First-principles data

We ran SevenNet-l3i5 (machine-learned potential) on ordered Hf0.5Ti0.5O2 (space group Pmn21) and found that its energy of formation is -3.25 eV/atom. As measured, HfTiO4 (orthorhombic alpha-PbO2 type, disordered, Pbcn) has a formation enthalpy of -2034 kJ/mol (powder, 298 K, oxide-melt solution calorimetry with tabulated oxide enthalpies). When Nb6BC3 (space group Amm2) is calculated with GGA-PBEsol, the energy of formation is -0.36 eV/atom. When Zn2BNbAs4 (space group I-4) is calculated with DFT-LDA (remark: doubtful: it includes the strain energy of another functional's geometry), the energy of formation is 0.10 eV/atom. When PtAg2O2 (space group R-3m) is calculated with GGA-PBEsol (remark: doubtful: it includes the strain energy of another functional's geometry), the energy of formation is -0.10 eV/atom.